First-principles data

monoclinic Ta2WHfSi4 (Pm, monoclinic); PET-OMat-S (machine-learned potential) (remark: without LO-TO splitting); highest zone-center phonon frequency 433 cm⁻¹
Gd2O3 (P-3m1), on the lattice of La2O3; PBEsol (remark: without LO-TO splitting); highest zone-center phonon frequency 419 cm⁻¹ [measured: unstrained Gd2O3 (Ia-3): highest zone-centre phonon = 569 cm⁻¹ (powder, Raman)]